[SevenNet-l3i5 (machine-learned potential)] Cs2La2TeSe3 (P3m1): E_f = -1.74 eV atom⁻¹
[MACE-MPA-0 (machine-learned potential)] Ca3CoO6 (Fm-3m) (remark: without LO-TO splitting): top zone-centre optical mode = 750 cm-1
[LDA] InB3P3As (Cm): electronic density of states near the Fermi level (within about 0.2 eV) = 0.052 states/eV per atom
[PBEsol] W3CrB4 (Imm2): cell volume per atom = 9.8 Å³/atom
[PBEsol] AgIn5 (Cmmm): E_f = 0.03 eV atom⁻¹
[r²SCAN] V2MoSe8 (Cmm2): electronic density of states near the Fermi level (within about 0.4 eV) = 0.381 states/eV per atom
[SevenNet-0+D3(BJ) (machine-learned potential)] MgCdH4F8 (F222): bulk modulus B = 70 GPa
[r²SCAN] HfPd (P4/nmm), (110) biaxial strain, ε∥ = +3%, ε⊥ = 0: computed bandgap energy = 0.00 eV
[r2SCAN+D3(BJ)] C10H8 (P21/c): a-axis length = 7.729 angstrom, unit-cell parameter b = 5.871 angstrom, c lattice constant = 7.978 angstrom, ρ = 1.291 g cm⁻³, mean distance to the closest neighbouring atom = 1.120 angstrom, β angle of the conventional unit cell = 114.3 °; vs measured: a = 5.708, b = 9.068, c = 14.421 Å (single crystal, 173 K, single-crystal X-ray diffraction, on the paper's own axes)
[G0W0+BSE] ZrAs2O6F2 (P-3m1), uniaxial strain ∥ [0001]: +2.4%: Eb (lowest direct exciton) = 1.355 eV, energy of the lowest optically active exciton = 6.573 eV, n(589 nm) with excitonic effects = 1.683
[EV93] Na3Mn2BiO6 (C2), +0.75% biaxial strain in the (001) plane: computed smallest valence-to-conduction band gap at the same k-point = 1.291 eV
[LDA] Ta5Nb5Mn2 (Pmm2), Pmm2 order with 52% unlike pairs: electronic density of states near the Fermi level (within about 0.4 eV) = 1.037 states/eV per atom